Calculated properties

V2Mn3CoSi2 (R3m) by MACE-MPA-0 (machine-learned potential) -> shear modulus (VRH average) 111.1 GPa, Young's modulus (Voigt–Reuss–Hill average) 289.4 GPa, elastic stiffness coefficient c11 401.4 GPa, elastic stiffness coefficient c12 173.4 GPa, elastic stiffness coefficient c13 159.4 GPa, elastic stiffness coefficient c33 404.8 GPa
tetragonal ordered Al0.5Ga0.5Te (P4/nmm, no. 129) by PBEsol -> calculated E_gap 0.00 eV
tetragonal Pt-Ni-Ru-Rh compound Pt2Ni2Ru3Rh (I4mm, no. 107) by r²SCAN -> E_f 0.02 eV/atom
Ni3N (P6322), -3% uniaxial strain along [11-20] by MS-B86bl -> density of states N(E) averaged over approximately E_F ± 0.2 eV 0.576 states/eV per atom
CaHfNb2O8 (I-4m2) by AM05 -> V/N 13.7 Å³ per atom
monoclinic WInOBr4 (C2/m, no. 12), biaxially strained by -3% in the (100) plane by rev-vdW-DF2 -> cell length a 13.13 Å, lattice parameter b 3.694 Å, c lattice constant 7.483 Å, volumetric mass density 6.069 g/cm³, average nearest-neighbour interatomic distance 2.434 Å, minimum first-shell coordination distance d_min of W 1.847 Å
trigonal titanium tin vanadium sulfide (TiSnVS6) (P-31c, no. 163) by r2SCAN+rVV10 -> V/N 20.2 Å³ per atom
trigonal In2Al6As7Bi (P3m1, no. 156) by LDA (remark: doubtful: it includes the strain energy of another functional's geometry) -> E_f -0.30 eV/atom
rhombohedral Sn2GeS6 (R-3, no. 148) by r2SCAN+rVV10 -> calculated direct band gap 1.604 eV
monoclinic barium vanadium oxide (Ba3V2O8) (C2/m, no. 12) by r²SCAN (remark: doubtful: two programs disagree under PBEsol) -> orientationally averaged effective hole mass (harmonic average) 2.293 m0
monoclinic Pd-Pt compound PdPt2 (C2/m, no. 12) by r²SCAN -> volumetric mass density 18.11 g/cm³, average nearest-neighbour interatomic distance 2.767 Å, cell length a 8.784 Å, lattice parameter b 3.938 Å, c lattice constant 5.549 Å, conventional-cell β 108.4 deg
B2 PbS, at a pressure of 6 GPa by vdW-DF3-opt1 -> V/N 21.7 Å³ per atom [observed: PbS (Fm-3m) at ambient pressure: volume 26.06 Å³/atom (250 K, diffraction)]